{"compound": "NaH₃SO₅", "space_group": "Cc", "observed": "a = 7.799, b = 7.79, c = 8.23 Å (on the paper's own axes)", "method": "GGA-PBEsol", "a [Å]": 7.743, "lattice constant b [Å]": 7.752, "unit-cell parameter c [Å]": 7.938, "β (conventional cell) [degrees]": 115.2}
{"compound": "TiTaSi4", "space_group": "F222", "system": "neutral Ti-on-Ta antisite, 36-atom cell, from the pure elements", "method": "GGA-PBEsol", "energy of formation [eV]": -0.37}
{"compound": "chalcopyrite CuInS2", "space_group": "I-42d", "system": "Ag substituting for Cu, 1 in 8", "method": "GGA-PBEsol", "a [Å]": 5.517, "unit-cell parameter c [Å]": 11.11, "avg. dopant–NN distance (4 neighbors) [Å]": 2.478, "ΔV_atom/V_atom [%]": 1.726}
{"compound": "Li2GaAlO4", "space_group": "C2221", "system": "Ti substituting for Al, 25% Ti", "method": "GGA-PBE", "remark": "doubtful", "net spin magnetization integrated over the cell [Bohr magnetons]": 0.926}
{"compound": "NiSnAs2", "space_group": "R3m", "system": "(11-20) surface, 6.0 Å film", "method": "GGA-PBE", "CBM depth below vacuum [eV]": 4.46}
{"compound": "Ga₄As₃Sb (010) surface", "space_group": "Cm", "system": "4.1 Å film", "method": "GGA-PBEsol", "average distance from each atom to its closest neighbor [Å]": 2.435, "geometric slab thickness excluding atomic radii [Å]": 3.181, "shortest interatomic contact [Å]": 2.407}
{"compound": "Zr₃TaSe₈", "space_group": "P2/m", "method": "r2SCAN+rVV10", "density of states within about 0.4 eV of the Fermi energy [states/eV per atom]": 0.261}
{"compound": "NaBiTeSe", "space_group": "P3m1", "system": "Co-on-Na substitution (5-fold site), 1 in 8", "method": "HSE", "net spin magnetization integrated over the cell [Bohr magnetons]": 2, "largest local magnetic moment (spin contribution) [Bohr magnetons]": 2.409}
{"compound": "Fe₃P (triiron phosphide)", "space_group": "I4̄", "system": "neutral P-on-Fe antisite defect (next to 12 Fe and 2 P), 32-atom cell", "method": "GGA-PBEsol", "average outward displacement of the defect's nearest neighbors [Å]": 0.013, "largest host-atom relaxation distance [Å]": 0.175}
{"compound": "demicheleite-(Cl) (bismuth thiochloride)", "system": "P-on-S substitution, 25% P", "observed": "undoped BiSCl (SbSI type, Pnma): band gap = 1.89 eV", "method": "PBEsol+D3(BJ)", "computed maximum bandgap in the neighbourhood of the Fermi energy [eV]": 1.153, "computed ε(lowest unoccupied) − ε(highest occupied) [eV]": 0.000}
{"compound": "PtIr (112̄0) surface", "space_group": "R3̄m", "system": "6.9 Å film", "method": "GGA-PBE", "workfunction [eV]": 5.12}
{"compound": "SnGeS₂", "space_group": "P2₁/m", "method": "rev-vdW-DF2", "computed bandgap energy [eV]": 0.79}